Simulation summary

[PBEsol] Sn3Si3Ge2 (Cm): volume = 25.8 Å³ per atom
[LDA] Al3B2As5 (R3m): volume = 18.8 Å³ per atom
[EAM (force field)] W8Pd (I4/mmm): lowest optical phonon at the zone centre (negative if imaginary) = 102.3 cm⁻¹
[PBEsol] Ta2WMo2C5 (P3m1): formation energy = -0.24 eV per atom
[MACE-MPA-0 (machine-learned potential)] MgPb2S3 (Immm) (remark: without LO-TO splitting): highest zone-center phonon = 229 cm⁻¹
[EAM (force field)] PtAl (Pmma): volume = 15.3 Å³ per atom
[HSE06] BeZnTe2 (Pmn21), +2.4% uniaxial strain along [001], other dimensions held: calculated band gap = 2.78 eV
[PBEsol] vacancy-ordered double perovskite cesium tellurium chloride (Fm-3m): highest zone-centre vibration of the computed cell = 279.4 cm⁻¹, Poisson's ratio (Hill average) = 0.265, longitudinal speed of sound in a polycrystal = 2.332 km/s, transverse speed of sound in a polycrystal = 1.319 km/s, elastic Debye temperature = 138.3 K
[r²SCAN] Ac3O4Br (P4/mmm): volume = 22.1 Å³ per atom
[r²SCAN] SrAgGaN (P4/nmm), on the lattice of SrCuGaN: phonon-limited resistivity at 300 K = 21.0 μΩ cm
[r²SCAN] TaNaLi2S4 (P-42m): lattice constant a = 6.084 Å, lattice constant c = 6.864 Å, density = 2.261 g/cm³, mean distance to the nearest neighbour = 2.407 Å, shortest distance from Li to its first shell of neighbours = 2.516 Å, longest distance from Li to its first shell of neighbours = 2.516 Å
[r²SCAN] Ni2SiO4 (nickel orthosilicate) (Fd-3m), ε_biax = +0.8% in the (110) plane: calculated band gap = 2.35 eV
[r²SCAN] GaZr2C (R-3m): resistivity from phonons at 300 K (in the basal plane) = 17.60 μΩ cm, resistivity from phonons at 300 K (along c) = 54.60 μΩ cm, electron-phonon coupling constant λ = 0.363, electrons' mean free path at 300 K = 7.989 nm
[PBEsol] BaCu2InS4 (I222): density of states within about 0.2 eV of the Fermi level = 0.388 states/eV per atom, shear modulus (Hill average) = 22.13 GPa, Young's modulus (Hill average) = 59.38 GPa, Poisson's ratio (Hill average) = 0.342, longitudinal speed of sound in a polycrystal = 4.328 km/s, transverse speed of sound in a polycrystal = 2.122 km/s
[PBEsol] roquesite (copper indium sulfide): volume = 20.8 Å³ per atom; vs expt.: volume 21.20 Å³/atom (diffraction)
[PET-OMat-S (machine-learned potential)] Ga2Cu2YMg (P-3m1): bulk modulus = 77 GPa
[LDA] TaGe (Pnma): density of states within about 0.2 eV of the Fermi level = 0.729 states/eV per atom
[HSE06] wolframite indium tantalate, -1% [010] uniaxial strain: calculated band gap = 5.32 eV
[PBEsol] NbYN2 (P6_3/mmc): elastic constant C33 = 520.8 GPa, elastic constant C44 = 177.5 GPa, Poisson's ratio (Hill average) = 0.226, longitudinal speed of sound in a polycrystal = 8.088 km/s, transverse speed of sound in a polycrystal = 4.815 km/s, elastic Debye temperature = 695.2 K
[r2SCAN+rVV10+SOC] NiTaSi (P-62m): volume = 13.2 Å³ per atom
[HSE06+D3(BJ)] Zr2IClBr4 (Pm): volume = 30.4 Å³ per atom
[rev-vdW-DF2] GeS (P3m1), -1% biaxial strain in the (0001) plane: lowest optical phonon at the zone centre (negative if imaginary) = 232.4 cm⁻¹
[r²SCAN] In2Ga2SbAs3 (R3m): formation energy = -0.35 eV per atom
[HSE12+SOC] PtPdCa2H8 (C2/m): calculated band gap = 1.97 eV